Computed values

Calculations on the Au-In-Sn compound Au2InSn (space group No. 123) (on the lattice of Au2AgSn) with WC yield a density of states N(E) averaged over approximately E_F ± 0.2 eV of 0.399 states/eV per atom.
With HSE, we obtain for indium aluminum gallium antimonide (InAl2Ga2Sb5) (space group No. 8) (Imm2 order) a length of lattice vector a of 7.637 Å, a lattice parameter b of 22.02 Å, a length of lattice vector c of 4.402 Å, a crystal density of 5.036 g/cm3 and a mean distance to the closest neighbouring atom of 2.678 Å.
Calculations on D022 VPt3 with GGA-PBEsol yield a length of lattice vector a of 3.839 Å, a length of lattice vector c of 7.812 Å, a crystal density of 18.35 g/cm3, a mean distance to the closest neighbouring atom of 2.715 Å, a shortest Pt nearest-neighbour distance of 2.715 Å and a longest center-to-vertex distance in the Pt coordination polyhedron of 2.738 Å. In the lab, it shows a = 3.846, c = 7.796 Å.
With HSE, we obtain for CoPd2PtS6 (space group R-3) a volume per atom of 17 A^3/atom.
Calculations on double perovskite Cs2KInF6 with GGA-PBEsol yield a bulk modulus K of 35 GPa.
Calculations on CrB-type vanadium monoboride (-3% uniaxial strain along [010]) with r²SCAN yield a length of lattice vector a of 3.055 Å, a lattice parameter b of 7.771 Å, a length of lattice vector c of 2.965 Å, a crystal density of 5.827 g/cm3, a mean distance to the closest neighbouring atom of 2.004 Å and a shortest V nearest-neighbour distance of 2.225 Å. In experiments on VB (Cmcm), a = 3.06, b = 8.048, c = 2.972 Å (on the paper's own axes). In experiments on unstrained VB (orthorhombic, Cmcm), the density is 5.6 g/cm³ (theoretical density).
Calculations on scandium sesquitelluride (space group No. 70) (+1.2% shear strain between [100] and [001]) with PET-OMAD-S (machine-learned potential) yield an energy difference ΔE with respect to the unstrained lattice of 0.385 meV/atom and a tangential stress of 0.365 GPa.
With M06-SX, we obtain for HfPt2S2Se4 (space group Cm) a computed minimum vertical band gap of 1.889 eV.
Calculations on wolframite-type magnesium molybdate with GGA-PBEsol yield a volume per atom of 11 A^3/atom. Measurements on MgMoO4 (C2/m) find a volume of 13.23 Å³/atom (293 K, diffraction).
With MACE-MPA-0 (machine-learned potential), we obtain for Pd5P (space group Cmme) a volume per atom of 15 A^3/atom.
With HSE, we obtain for hafnium titanium carbide (HfTi2C2) (space group No. 156) (remark: doubtful: it includes the strain energy of another functional's geometry) a formation energy per atom of -0.8 eV/atom.
Calculations on In6P3AsSb2 (space group No. 156) with GGA-PBEsol (remark: without LO-TO splitting) yield a highest-frequency Γ mode without LO–TO splitting of 310 cm⁻¹.